Calculated properties

| formula | space group | system | theory | remark | result | experimental value |
|---|---|---|---|---|---|---|
| Zr2PtNi | P4/mmm | - | PET-OMat-S (machine-learned potential) | - | elastic constant C44 26.32 GPa; Poisson's ratio (Hill average) 0.450; longitudinal speed of sound in a polycrystal 4.019 km/s; transverse speed of sound in a polycrystal 1.210 km/s; elastic Debye temperature 157.5 K | - |
| alpha-GeSe | Pnma | - | DFT (LDA) | doubtful: it relaxed to a cell whose proportions differ from the given one's by over 8% | volume 21.4 Å³ per atom | volume 22.91 Å³/atom (diffraction) |
| InSe | - | sheet | DFT-PBE | without LO-TO splitting | highest zone-center phonon 217 cm⁻¹ | - |
| Zr3Co2Si7 | Cmmm | - | DFT-PBE | - | lattice constant a 3.957 Å; lattice constant b 23.52 Å; lattice constant c 3.877 Å | - |